DFT results

MgZn3O4 (space group Amm2) was studied in rigid-ion Morse (force field), where its atomic volume equals 12.3 Å³ per atom.

Within PBEsol, Ni3Al5 (space group P4/mmm) is found to have an atomic volume of 12.7 Å³ per atom.

FeRhPtAl (space group Pmmm, No. 47) was studied in PBEsol, where its net spin moment equals 0.94 Bohr magnetons per atom.

A two-dimensional crystal of ordered In0.75Ga0.25Se0.75S0.25 (ε_biax = +0.75% in plane) was studied in HSE06@PBE, where its ionization potential (IP) equals 6.44 eV.

Within r2SCAN, K2PtCl4 (dipotassium tetrachloroplatinate) (space group P4/mmm, No. 123) is found to have an atomic volume of 29.2 Å³ per atom. In the lab, K2PtCl4 (P4/mmm) shows a volume of 29.23 Å³/atom (diffraction).

Within PET-OMat-S (machine-learned potential), MnSn2 (space group I4/mcm) (-1.5% biaxial strain in the (100) plane) is found to have a total energy per atom referenced to zero strain of 5.747 meV per atom and an average in-plane stress (tensile positive) of -3.283 GPa.

Within LDA, Hg7SeSTe5 (space group Cm) (-0.75% biaxial strain in the (001) plane) is found to have a first-shell Te bond distance (max.) of 2.803 Å and a (001) out-of-plane strain of 0.713 %.

Within AM05, TaSbO5 (space group I4mm) (remark: doubtful) is found to have a reciprocal of the direction-averaged inverse hole effective mass of 1.470 m₀.

Pt2AlCu9 (space group P4/mmm, No. 123) was studied in MACE-MPA-0 (machine-learned potential), where its lowest optical-branch frequency at the BZ center (negative for an imaginary mode) equals 69.92 cm⁻¹.

Mn3Ga (space group Pm-3n) (+1% uniaxial strain along [111]) was studied in PBEsol, where its net spin moment equals 0.23 Bohr magnetons per atom. In experiments on unstrained Mn3Ga (D0_22, I4/mmm), the saturation moment per atom is 0.1 μB.

PbCaFeNbO6 (space group F-43m) was studied in PBE, where its formation energy per atom equals -2.05 eV per atom.

Within PET-OMat-S (machine-learned potential), AuPdSn2 (space group P3m1, No. 156) is found to have an atomic volume of 22.2 Å³ per atom.